Calculated properties

With r2SCAN+rVV10, we obtain for ZnGaGeAs3 (space group Cm) a bulk modulus of 73 GPa. With DFT (r2SCAN), we obtain for AlTa2ZrC2 (space group P63/mmc, No. 194) a bulk modulus of 209 GPa. Calculations on Pd4Tm3Ge4 (space group Immm, No. 71) with DFT (r2SCAN) yield a bulk modulus of 128 GPa. With r2SCAN+rVV10, we obtain for Y5AuTe4 (space group I4/m) a bulk modulus of 62 GPa. Calculations on Cd3CaS4 (space group P-43m, No. 215) with r2SCAN+rVV10 yield a bulk modulus of 57 GPa. Calculations on TiThSi3 (space group P63/mmc, No. 194) with DFT (r2SCAN) yield a bulk modulus of 124 GPa. Calculations on Pd5Se2 (space group C2/c, No. 15) with r2SCAN+rVV10 yield a bulk modulus of 140 GPa. With r2SCAN+rVV10, we obtain for In2NiSe4 (space group P-3m1, No. 164) a bulk modulus of 36 GPa. Calculations on Sn3SbSe6 (space group P21/m, No. 11) with r2SCAN+rVV10 yield a bulk modulus of 28 GPa. Calculations on Mo8Y7LuF48 (space group R-3, No. 148) with r2SCAN+U yield a bulk modulus of 6 GPa. Calculations on ULiF5 (space group I41/a, No. 88) with r2SCAN+rVV10 yield a bulk modulus of 87 GPa. With DFT (r2SCAN), we obtain for rutile TiO2 (space group P42/mnm) a bulk modulus of 235 GPa. Experimentally, it has a bulk modulus of 210 GPa (rutile). Calculations on Ca4N2S (space group Pnma, No. 62) with DFT (r2SCAN) yield a bulk modulus of 73 GPa. Calculations on L12 Pd3La (space group Pm-3m, No. 221) with DFT (r2SCAN) yield a bulk modulus of 119 GPa. With DFT (r2SCAN), we obtain for Ni4Co25 (space group I-43m, No. 217) a bulk modulus of 213 GPa. Calculations on InPdSr (space group Pnma, No. 62) with r2SCAN+rVV10 yield a bulk modulus of 62 GPa. Calculations on LiB6C (space group Amm2, No. 38) with DFT (r2SCAN) yield a bulk modulus of 203 GPa. With r2SCAN+rVV10, we obtain for Au (space group Fm-3m) a bulk modulus of 167 GPa. When it is measured, the bulk modulus is 173.2 GPa (fcc, 293 K). With r2SCAN+U+rVV10, we obtain for V2Sc2O7 (space group C2/m, No. 12) a bulk modulus of 153 GPa. With r2SCAN+rVV10, we obtain for Cu11Ca3 (space group Immm, No. 71) a bulk modulus of 58 GPa. With DFT (r2SCAN), we obtain for In3AgSr2 (space group Cm, No. 8) a bulk modulus of 42 GPa. With DFT (r2SCAN), we obtain for Ni3La3Si (space group C2/m, No. 12) a bulk modulus of 54 GPa. Calculations on Ga3Dy (space group R-3m, No. 166) with DFT (r2SCAN) yield a bulk modulus of 78 GPa. Calculations on Al3Zr2 (space group Fdd2, No. 43) with DFT (r2SCAN) yield a bulk modulus of 115 GPa. With r2SCAN+rVV10, we obtain for cubic Sc2O3 (space group Ia-3) a bulk modulus of 186 GPa. Measurements on it find a bulk modulus of 189 GPa (powder, equation of state). With DFT-PBEsol, we obtain for PrAl2Si2 (space group P-3m1) a bulk modulus of 80 GPa. Calculations on BeBa2N2 (space group I4/mmm, No. 139) with DFT (r2SCAN) yield a bulk modulus of 64 GPa. With DFT (r2SCAN), we obtain for Sc10Ge3Sb3 (space group Amm2, No. 38) a bulk modulus of 85 GPa. With DFT (r2SCAN), we obtain for PdMgLa (space group P-62m, No. 189) a bulk modulus of 63 GPa. With DFT (r2SCAN), we obtain for VNb7Ba8O28 (space group Cm, No. 8) a bulk modulus of 50 GPa. Calculations on Ta3LaSr2O11 (space group Immm, No. 71) with DFT (r2SCAN) yield a bulk modulus of 134 GPa. With r2SCAN+rVV10, we obtain for Zn3SeS2 (space group Cc, No. 9) a bulk modulus of 76 GPa.